First-principles data

| Compound | Space group | System | Theory | Remark | Result | experiment |
|---|---|---|---|---|---|---|
| Pt2AgCu5 | Cmmm, orthorhombic | - | EAM (force field) | - | G_Hill 33.59 GPa; VRH-averaged elastic modulus E 92.87 GPa | - |
| BaCl2 | P-62m, hexagonal | - | PBE+D3(BJ) | - | volume per atom 29.0 Å3/atom | BaCl2 (Fm-3m): volume = 32.95 Å³/atom (diffraction) |
| Ag2Se | P2_1/c, monoclinic | fixed Ag2Te cell | r2SCAN | doubtful | ⟨d_NN⟩ 2.626 Å; avg. NN distance at the Se site (8 neighbors) 2.972 Å | - |
| NaO | P-62m | - | HSE06@PBE | - | calculated min. direct gap 4.407 eV | - |